First-principles data

At the HSE06 hybrid DFT level, the (100) surface of Cu2InGaSe2Te2 (C2) (14.7 Å film) shows a theoretical smallest direct gap of 1.685 eV.

At the HSE06 hybrid DFT level, a Bi-for-Te substitution (BiTe) (4-fold site) in cubic Nb<sub>3</sub>Sb<sub>2</sub>Te<sub>5</sub> (I-43m) (1 in 20) shows a theoretical widest gap near the Fermi level of 1.037 eV and a theoretical gap between filled and empty levels of 0.000 eV.

According to DFT (PBEsol), the (10-10) surface of YbHg3 (P63/mmc) (11.2 Å film) has a work function of 3.31 eV.

According to DFT (PBEsol), tetragonal Cu<sub>4</sub>Sc<sub>2</sub>Lu<sub>2</sub>O<sub>4</sub>SeS<sub>3</sub> (I4mm) (remark: doubtful: the cell and its end members may not have kept one structure) has an energy of mixing from LuScCu2O2Se2 and LuScCu2O2S2 in the P4mm structure of 4.507 meV/atom.

According to DFT (PBEsol), neutral antisite Hf on the Ni sublattice (HfNi) in monoclinic NiPt<sub>2</sub>HfSi<sub>4</sub> (Pm) (32-atom cell, from the pure elements) has a formation energy of 0.66 eV.

According to SG4, an Au-for-Pd substitution (AuPd) in L12 Cu<sub>3</sub>Pd (1 in 8) has a substitution energy of 0.04 eV.

At the HSE06 hybrid DFT level, a Si-for-Ga substitution (SiGa) in tetragonal ordered In<sub>0.5</sub>Ga<sub>0.5</sub>S (I4/mcm) (1 in 8) shows a substitution energy of 0.43 eV.

At the WC level, a (100)-oriented tetragonal Pd<sub>2</sub>CaPAs surface (I4mm) (8.4 Å film) shows a density of states within about 0.2 eV of the Fermi level of 0.392 states/eV per atom.

According to HISS+SOC, a 2D form of trigonal SbTeCl (P3m1) (1 layer) has a mean electron effective mass of 0.17 m_e.

According to HSEsol, a (11-20)-oriented trigonal NiCo<sub>3</sub>Ru<sub>2</sub> surface (P3m1) (7.8 Å film) (remark: doubtful: it includes the strain energy of another functional's geometry) has a surface energy of 2.48 J/m2.

At the DFT (PBEsol) level, a Sc-for-Ta substitution (ScTa) in ferroelectric lithium metatantalate (1 in 14) shows a theoretical widest gap near the Fermi level of 3.664 eV and a theoretical gap between filled and empty levels of 0.076 eV. In experiments on undoped LiTaO3 (R3c), the optical gap is 4.64 eV (single crystal, optical absorption).

According to DFT (PBEsol), CdHgSnSiP4 (Ama2) has a formation energy of -0.05 eV/atom.

According to BEEF-vdW, Mn substituting for V in FeV2O4 (Fd-3m) (1 in 8) has a density of states within about 0.4 eV of the Fermi level of 0.670 states/eV per atom, a spin polarisation near the Fermi level of 95.63 %, a net spin moment of the cell of 2 μB and a largest spin moment on one atom of 4.041 μB.

At the HSE06 hybrid DFT level, the (110) surface of BaSn2Te3 (Pmc21) (4.1 Å film) shows a theoretical band gap of 1.78 eV.

According to r²SCAN+D3(BJ), cinnabar (HgS) (P3221) has a lattice constant a of 4.185 Å and a lattice constant c of 9.562 Å. When HgS (P3221) is measured, a = 4.149, c = 9.495 Å (cinnabar, 298 K, X-ray diffraction).

According to DFT (PBEsol), Ba4Cd2AsP3 (Cm) has an energy of mixing from Ba2CdAs2 and Ba2CdP2 in the Ibam structure of 1.348 meV/atom.

According to SOGGA11, a neutral Al-on-C antisite (site 1 of 3) in HfTi5AlC3 (R3m) (40-atom cell) has a density of states within about 0.4 eV of the Fermi level of 0.578 states/eV per atom.

According to HSE06 hybrid DFT, a (100)-oriented orthorhombic RhHfSi surface (Pnma) (12.9 Å film) has a work function of 2.90 eV.

At the HSE06 hybrid DFT level, a (010)-oriented monoclinic Hf<sub>2</sub>Te<sub>3</sub> surface (P2<sub>1</sub>/m) (9.7 Å film) (remark: doubtful: it includes the strain energy of another functional's geometry) shows a surface energy of 0.65 J/m2.

According to DFT (PBEsol), a (010)-oriented monoclinic CuGe<sub>2</sub>As<sub>3</sub> surface (Cc) (5.9 Å film) has a surface energy of 0.74 J/m2.

At the r2SCAN meta-GGA level, a neutral Ba vacancy defect (VBa) in trigonal AuPt<sub>2</sub>Ba<sub>6</sub> (P-31m) (27-atom cell, from the pure elements) shows a formation energy of 2.08 eV.

According to r2SCAN meta-GGA, Ca substituting for Mg in BaMgGa (P4/nmm) (1 in 8) has a lattice constant a of 4.825 Å, a lattice constant c of 8.052 Å, a mean distance from the doped site to its 4 nearest neighbours of 3.029 Å and a change in volume per atom of 2.317 %.

At the r2SCAN meta-GGA level, a film with its surfaces parallel to the (100) planes of CrTa<sub>4</sub> (about 7 Å thick ({210} on the underlying cubic axes), with Nb for the outermost Ta) shows a work function of 3.89 eV.

According to DFT (PBEsol), a (100)-oriented monoclinic BiAuBaSe<sub>3</sub> surface (P2<sub>1</sub>/m) (8.4 Å film) has a mean distance to the nearest neighbour of 2.702 Å, a distance between the film's outermost nuclei of 7.851 Å and a shortest distance between two atoms of 2.523 Å.